Simulation summary

Task: estimate the LDA result for NiCu (Pmmn).
Answer: density of electronic states g(E) within roughly 0.4 eV on either side of the Fermi level 1.327 states/eV per atom, spin polarisation near the Fermi level -14.40 % and largest local spin magnetic moment μ_spin 0.171 μB

Q: What does rVV10 give for Mg2SnZnO4 (Pmm2)?
A: The average electron effective mass is 0.35 m₀.

In the lab, NiSi2 (Fm-3m) shows a volume of 13.17 Å³/atom (diffraction).
Task: estimate the LDA result for NiSi2 (Fm-3m).
Answer: average volume per atom 12.9 Å3/atom

Task: estimate the LDA result for Ta2Pd (Fmmm).
Answer: calculated energy gap 0.00 eV

Q: What does optB88-vdW give for Sc6CuP2 (P-62m) (remark: doubtful)?
A: The ΔHf is -0.77 eV atom⁻¹.

Task: estimate the TM result for YSc2InN4 (Pmmm) (under biaxial strain of +0.75% in the (010) plane).
Answer: average volume per atom 12.7 Å3/atom

Q: What does PBEsol give for ordered Sr0.5Ca0.5Cd2Se3 (C2) (remark: doubtful)?
A: The directionally averaged hole effective mass (harmonic mean) is 0.430 m₀.

Q: What does r²SCAN give for LiHfIrGe (F-43m) (+4.5% shear strain between [001] and [110])?
A: The total energy per atom referenced to zero strain is 10.38 meV/atom and the shearing stress is 4.913 GPa.